Simulation summary

| formula | space group | case | method | remark | result | measured |
|---|---|---|---|---|---|---|
| ZnGeN2 | P-6m2 | - | PBE | - | DOS near E<sub>F</sub> (about ±0.2 eV) 0.214 states/eV per atom; average electron speed at the Fermi level 3.169 10⁵ m/s | - |
| rhombohedral SnZnLi<sub>3</sub> | R3m | +3.6% [0001] uniaxial strain | PBE | - | unit-cell parameter a 4.550 Å; unit cell dimension c 14.71 Å; crystal density 3.869 g/cm^3; average nearest-neighbour interatomic distance 2.771 Å; minimum first-shell coordination distance d<sub>min</sub> of Zn 2.740 Å; d<sub>max</sub> from Zn to its first coordination shell 3.332 Å | - |
| trigonal tellurium | P3<sub>2</sub>21 | - | LDA (VWN) | doubtful: the gap is so narrow that the bands may be crossed or inverted | calculated electronic band gap 0.12 eV | band gap 0.33 eV (0 K) |
| tetragonal bismuth chloride oxide | - | - | GW (G0W0 from PBE) | - | calculated electronic band gap 3.56 eV | optical gap 3.36 eV (at an unstated temperature, by diffuse reflectance, on a powder of 21 nm crystallites) |